With r2SCAN, we obtain for tetragonal Cr4Sn (No. 87) a volume per atom of 13.0 Å3/atom.
Calculations on monoclinic Co4PdPt3 (No. 8) (applied [100]–[010] shear of +2.25%) with PET-OMat-S (machine-learned potential) yield a shear stress component of 1.574 GPa.
With PBEsol, we obtain for tetragonal Al3Ba2In5 (No. 115) (under biaxial strain of +0.75% in the (001) plane) (remark: doubtful) a DOS near E_F (about ±0.2 eV) of 0.311 states/eV per atom.
With r2SCAN, we obtain for PbCd2SeTe2 (P3m1) a formation energy per atom of -0.52 eV atom⁻¹.
Calculations on tetragonal Ga2Ti2W (No. 127) with PBEsol yield a formation energy per atom of -0.32 eV atom⁻¹.
With r2SCAN+D3(BJ), we obtain for triclinic As2F12Zn (No. 2) (at a pressure of 4.5 GPa) a calculated smallest valence-to-conduction band gap at the same k-point of 5.479 eV.
Calculations on hexagonal GeSiY (No. 187) (ordered P-6m2 structure with 33% unlike-atom pairs) with PBEsol (remark: doubtful) yield a DOS near E_F (about ±0.4 eV) of 0.536 states/eV per atom.
Calculations on rhombohedral BrF6Na (No. 166) with AM05 (remark: doubtful: the cell is unstable against strain in DFT) yield an elastic modulus C11 of 6.82 GPa, an elastic modulus C12 of 32.37 GPa, an elastic modulus C13 of 19.26 GPa, an elastic modulus C33 of 53.24 GPa and an elastic modulus C44 of 10.95 GPa.
Calculations on rhombohedral BiCs2I6In (No. 146) (applied [1-100]–[0001] shear of +2.25%) with B3LYP (remark: doubtful: the cells may differ in a second way, such as a distortion that only some of them made, so their differences needn't come from the stated change) yield a calculated smallest valence-to-conduction band gap at the same k-point of 1.248 eV.
Calculations on monoclinic silicon dioxide (No. 14) (under biaxial strain of -1% in the (001) plane) with SevenNet-0+D3(BJ) (machine-learned potential) (remark: doubtful) yield a volume per atom of 15.4 Å3/atom. When unstrained SiO2 (P3221) is measured, the volume is 12.54 Å³/atom (diffraction).
Calculations on cubic CoIr3 (No. 221) (+2.4% (001) biaxial strain, out-of-plane dimension fixed) with PBEsol+SOC yield a calculated band gap of 0.00 eV.
With LDA, we obtain for ScNi2 (Fd-3m) (-1% uniaxial strain along [001]) a DOS near E_F (about ±0.2 eV) of 0.719 states/eV per atom.
Calculations on Hg3Mg5S7Se (P3m1) with PBE0@PBE yield a calculated smallest valence-to-conduction band gap at the same k-point of 2.201 eV.
With mBEEF, we obtain for Cs4BeAs2 (R-3m) a harmonic average of the effective mass of holes over crystal directions of 1.496 m0.
Calculations on monoclinic N2O8SnSr (No. 12) with r2SCAN yield a formation energy per atom of -0.93 eV atom⁻¹.
Calculations on CaTa2O6 (C2/m) with PBEsol (remark: doubtful) yield a harmonic average of the effective mass of holes over crystal directions of 1.339 m0.
Calculations on rhombohedral NbO11PbTaV2 (No. 160) (+2% (0001) biaxial strain, out-of-plane dimension fixed) with r2SCAN yield a calculated band gap of 2.83 eV.
Calculations on monoclinic AsC4Nb6P3Ti2 (No. 8) with HSE12s yield a DOS near E_F (about ±0.4 eV) of 0.247 states/eV per atom.
With TM, we obtain for orthorhombic Nb3Pt8Zr (No. 71) (remark: doubtful: it includes the strain energy of another functional's geometry) a formation energy per atom of -0.73 eV atom⁻¹.
Calculations on Ti3IrPd2Ge2Si (Amm2) with MS-B86bl yield a reflectance (589 nm) of 48.44 %, a refractive index at a wavelength of 589 nm of 3.510, a 589 nm extinction coefficient of 2.625, a refractive index at a wavelength of 193 nm of 1.742 and a 193 nm extinction coefficient of 2.109.
Calculations on orthorhombic elemental selenium (No. 20) (uniaxially strained by +1% along [100], zero transverse strain) with rev-vdW-DF2 yield a strain-induced change in total energy of 0.325 meV/atom and a uniaxial normal stress (compression negative) of 0.473 GPa.
With SCAN, we obtain for orthorhombic S5Ta2 (No. 65) a DOS near E_F (about ±0.2 eV) of 0.511 states/eV per atom.
With r2SCAN, we obtain for rhombohedral Al6N5Sb (No. 146) a formation energy per atom of -1.01 eV atom⁻¹.
With r2SCAN+D3(BJ), we obtain for monoclinic C10H10F6IN2P (No. 12) (under biaxial strain of -1% in the (100) plane) (remark: doubtful) a harmonic average of the effective mass of holes over crystal directions of 1.692 m0.